Calculated properties

SevenNet-0 (machine-learned potential) run on chalcopyrite BeSnP2, (110) face, film thickness 3.8 Å finished: surface energy γ = 0.63 J m-2
LDA (VWN) run on RuFe2Ni (space group P4/mmm, tetragonal), (110) face, film thickness 6.3 Å finished: magnetic moment per atom = 1.69 μB per atom
DFT-PBEsol run on Sc2GaAl3N6 (space group C2/m, monoclinic) finished: E_form = -1.33 eV per atom
DFT-PBEsol run on CuNbO3 (space group R-3c, rhombohedral), (11-20) face, film thickness 10.3 Å finished: calculated energy band gap = 0.91 eV [experiment: bulk CuNbO3 (C2/m): band gap = 1.89 eV (powder, diffuse reflectance)]
SevenNet-0 (machine-learned potential) run on PdNiAgIn2 (space group P3m1, trigonal) finished: shear modulus (VRH average) = 20.32 GPa, modulus of elasticity (Hill average) = 56.82 GPa, elastic stiffness coefficient c11 = 117.5 GPa, elastic stiffness coefficient c12 = 84.80 GPa, elastic stiffness coefficient c13 = 70.32 GPa, elastic stiffness coefficient c33 = 151.4 GPa
PET-OMat-S+D3(BJ) (machine-learned potential) run on ordered Al0.875In0.125P0.25As0.25Sb0.5 (space group Cm, monoclinic) finished: volume = 25.7 Å^3/atom
DFT-PBEsol run on PtSi, (010) film, about 7 Å thick finished: vacuum work function = 4.95 eV
r2SCAN+D3(BJ) run on hexagonal GaS, two-dimensional crystal, 2-layer finished: ionization potential (IP) = 6.26 eV [experiment: GaS (P63/mmc): ionisation energy = 6.5 eV (ultraviolet photoemission in ultrahigh vacuum)]